Within PET-OMat-S (machine-learned potential), Pd3Cd7 [Im-3m, no. 229] is found to have an incompressibility of 61 GPa. As measured, GaAs (phase not stated) has a bulk modulus of 76.9 GPa (77 K). Within r²SCAN, wurtzite gallium arsenide is found to have an incompressibility of 74 GPa. ordered In0.5Ga0.5N [P-4m2, no. 115] was studied in SevenNet-l3i5 (machine-learned potential), where its incompressibility equals 147 GPa. When Rb (Im-3m) is measured, the bulk modulus is 2.66 GPa (298 K). Within r²SCAN, Rb [Im-3m] is found to have an incompressibility of 2 GPa. ordered Sn0.25Si0.75C [Cm, no. 8] was studied in GFN1-xTB (tight binding), where its incompressibility equals 191 GPa. Within PET-OMat-S (machine-learned potential), L21 ScAg2In is found to have an incompressibility of 81 GPa. Within GGA-PBEsol, HfTaSi [Pnma, no. 62] is found to have an incompressibility of 182 GPa. When Sb2S3 (Pnma) is measured, the bulk modulus is 27.2 GPa (300 K, synchrotron powder XRD). Sb2S3 [P-3m1] was studied in PET-OMat-S+D3(BJ) (machine-learned potential), where its incompressibility equals 39 GPa. As measured, C (Fd-3m) has a bulk modulus of 440 GPa (diamond). Within GGA-PBE, C [Fd-3m] is found to have an incompressibility of 432 GPa. Within SevenNet-0 (machine-learned potential), Sr4RuIrO8 [C2/m, no. 12] is found to have an incompressibility of 117 GPa. ordered Zr5Al0.5Ga0.5Si3 [P-31m, no. 162] was studied in PET-MAD-S 1.6 (machine-learned potential), where its incompressibility equals 120 GPa. Fe3Pd5 [Pm, no. 6] was studied in MACE-MPA-0 (machine-learned potential), where its incompressibility equals 152 GPa. TiNb2MoN4 [P3m1] was studied in PET-MAD-S 1.6 (machine-learned potential), where its incompressibility equals 252 GPa. Fe2Co3Ni [Cm] was studied in EAM (force field), where its incompressibility equals 172 GPa. Within MACE-MPA-0 (machine-learned potential), Cd2MoC2 [Imm2, no. 44] is found to have an incompressibility of 76 GPa. Within rigid-ion Morse (force field), CaMgTi2O6 [Imm2, no. 44] is found to have an incompressibility of 186 GPa. Within LDA, ordered Cd0.5Zn0.5Se [P3m1, no. 156] is found to have an incompressibility of 62 GPa. Ba2TaSnO6 [P4/mmm, no. 123] was studied in MACE-MPA-0 (machine-learned potential), where its incompressibility equals 99 GPa. Within MACE-MPA-0 (machine-learned potential), Mn3Co6Ga2Sn [P-3m1, no. 164] is found to have an incompressibility of 167 GPa. Bi2InN3 [P-3m1, no. 164] was studied in GGA-PBEsol, where its incompressibility equals 147 GPa. Within PET-MAD-S 1.6 (machine-learned potential), Nb2Se8I [I422, no. 97] is found to have an incompressibility of 18 GPa. ordered In0.5Al0.5As0.75P0.25 [Pm, no. 6] was studied in PET-MAD-S 1.6 (machine-learned potential), where its incompressibility equals 63 GPa. Within MACE-MPA-0 (machine-learned potential), Fe2Pt3Ni3 [P4mm, no. 99] is found to have an incompressibility of 224 GPa. Within GGA-PBEsol, YGaN2 [P4/mmm, no. 123] is found to have an incompressibility of 164 GPa. Within GGA-PBE, ordered GaP0.5As0.25Sb0.25 [R3m, no. 160] (with the lattice vectors of In4P2AsSb) is found to have an incompressibility of 16 GPa. cubic perovskite cesium tin fluoride was studied in LDA, where its incompressibility equals 61 GPa. CoNiAl [F-43m] was studied in SevenNet-l3i5 (machine-learned potential), where its incompressibility equals 141 GPa. Mg2HfGeO6 [R3, no. 146] was studied in MACE-MPA-0 (machine-learned potential), where its incompressibility equals 143 GPa. Within GGA-PBEsol, Cd3Mg3S5Se [Pmm2, no. 25] is found to have an incompressibility of 79 GPa. Within BLYP, YNiBi [F-43m, no. 216] (with the lattice vectors of YPtBi) is found to have an incompressibility of 38 GPa. In experiments on MnTe (P63/mmc), the bulk modulus is 54 GPa. manganese telluride [I-4m2, no. 119] was studied in CHGNet 0.3.0 (machine-learned potential) (remark: doubtful), where its incompressibility equals 32 GPa. ZrPbGeSiO8 [P2, no. 3] was studied in MACE-MPA-0 (machine-learned potential), where its incompressibility equals 175 GPa.